Simulation summary

With r²SCAN, we obtain for tungsten carbide [P6₃mc] (in the WN lattice) (remark: doubtful) a density of states within about 0.2 eV of the Fermi level of 0.203 states/eV per atom. Calculations on YSc₆N₇ [C2/m] (-2% (010) biaxial strain) with GGA-PBE yield an energy relative to the unstrained cell of 13.53 meV/atom and a mean in-plane stress, positive in tension of -9.300 GPa. Calculations on Pb₄Se₃S [Pm-3m] with optB88-vdW yield a volume of 29.8 Å³/atom. Calculations on MgNb2 [P63/mmc] with MACE-MPA-0 (machine-learned potential) yield an elastic constant C11 of 125.3 GPa, an elastic constant C12 of 147.1 GPa, an elastic constant C13 of 66.65 GPa, an elastic constant C33 of 279.2 GPa and an elastic constant C44 of 26.61 GPa. With GGA-PBE, we obtain for Fe₂RuPd [P4/mmm] (remark: not the ground state) a density of 10.06 g/cm³, a mean distance to the nearest neighbour of 2.619 Å, a lattice constant a of 2.666 Å, a lattice constant c of 7.414 Å and a mean distance from the Ru site to its 12 nearest neighbours of 2.624 Å. Calculations on copper metasilicate [Pmn2₁] (under an applied pressure of 2 GPa) with PET-OMAD-S (machine-learned potential) yield a volume of 11.6 Å³/atom. Experiment gives CuSiO3 (R-3) at ambient pressure a volume of 15.50 Å³/atom (diffraction). Calculations on luzonite Ga₃AlAs₄ (under an applied pressure of 4 GPa) with GGA-PBE yield a volume of 22.6 Å³/atom. With optB88-vdW, we obtain for WAsI [P-6m2] (remark: doubtful: it includes the strain energy of another functional's geometry) a formation energy of 0.23 eV/atom. Calculations on beta-quartz silica (+1% strain along [0001], no Poisson relaxation) with WC yield an energy relative to the unstrained cell of 0.843 meV/atom and a uniaxial stress, positive in tension of 1.965 GPa. Calculations on nickel(II) oxide [R-3m] with LDA+U yield a largest spin moment on one atom of 1.693 μB. As measured, NiO (R-3m) has an ordered moment of 2 μB (rhombohedral, for Ni, neutron diffraction). Calculations on Ga₂InP₃ [P3m1] (-2.25% (0001) biaxial strain) with HSE06@PBE yield a computed band gap of 1.82 eV. With HSE06@PBE, we obtain for NaLiSi₂ [C2/c] a computed band gap of 0.96 eV. Calculations on titanium monosilicide [Cmmm] (-1.2% [001] uniaxial strain) with GGA-PBE (remark: without LO-TO splitting) yield a highest zone-center phonon of 360 cm-1. Calculations on Sc2CO [R-3m] (+1.6% biaxial strain in the (0001) plane) with MACE-MPA-0 (machine-learned potential) yield an energy relative to the unstrained cell of 8.110 meV/atom and a mean in-plane stress, positive in tension of 6.520 GPa. With MACE-MPA-0 (machine-learned potential), we obtain for La₇Co₃ [P6₃mc] a shear modulus (Hill average) of 14.83 GPa, a Young's modulus (Hill average) of 39.84 GPa, an elastic constant C11 of 63.69 GPa, an elastic constant C12 of 33.85 GPa, an elastic constant C13 of 31.37 GPa and an elastic constant C33 of 61.23 GPa. Calculations on EuAgHg [Pnma] with PBE+U yield a magnetic moment of 2.43 μB/atom. With vdW-DF-cx, we obtain for Al₃B₅N₈ [Pmm2] (under an applied pressure of 3 GPa) a volume of 9.3 Å³/atom. Calculations on Sc₃Al₂N₅ [I4/mmm] with HSE03 yield a computed band gap of 1.20 eV. With LDA, we obtain for Ti2ZrMoSi4 [Pm] a volume of 14.6 Å³/atom. Calculations on Mg₆ZnO₇ [R-3m] (-0.5% (11-20) biaxial strain) with rigid-ion Morse (force field) yield an energy relative to the unstrained cell of 0.517 meV/atom and a mean in-plane stress, positive in tension of -1.762 GPa. With PBE+D3, we obtain for CdZnS₂ [P-4m2] a volume of 22.4 Å³/atom. Calculations on FeSeS [Pmn21] (+2.4% biaxial strain in the (100) plane) with PET-OMAD-S (machine-learned potential) yield an energy relative to the unstrained cell of 15.51 meV/atom and a mean in-plane stress, positive in tension of 6.744 GPa. With SCAN, we obtain for Sc₃In₃GaN₇ [R3m] (+0.75% (0001) biaxial strain) a computed band gap of 1.07 eV. With MACE-MPA-0 (machine-learned potential), we obtain for SiGe [Pmma] (+3% biaxial strain in the (010) plane, other dimensions held) an energy relative to the unstrained cell of 21.54 meV/atom and a mean in-plane stress, positive in tension of 4.924 GPa.